Computed values

1. HfGeTe in P4/nmm: r2SCAN volume 23.6 Å³/atom; vs experimental value: volume = 21.22 Å³/atom (diffraction)
2. NiMnVO<sub>5</sub> in C2/c, No. 15: PBE+U (remark: the magnetic order is undecided) net moment 0.50 μB/atom
3. cubic perovskite CsHgF3 in Pm-3m: HSE06 computed least direct gap 4.97 eV
4. Na<sub>2</sub>Ir<sub>2</sub>SnC in Immm, No. 71: r2SCAN computed band gap 0.00 eV
5. K2LiBO3 in C2: HSE06 computed band gap 5.39 eV
6. K<sub>5</sub>Ni<sub>2</sub>O<sub>6</sub> in Immm, No. 71: r2SCAN largest atomic moment 0.81 μB, magnetisation 0.15 T, lead of parallel spins over the best other order 2 meV per magnetic atom
7. ThSeBr2 in C2/m: HSE06 computed band gap 2.48 eV
8. CuZn<sub>2</sub>AlPo<sub>4</sub> in I-42m, No. 121: r²SCAN+rVV10 net moment 0.00 μB/atom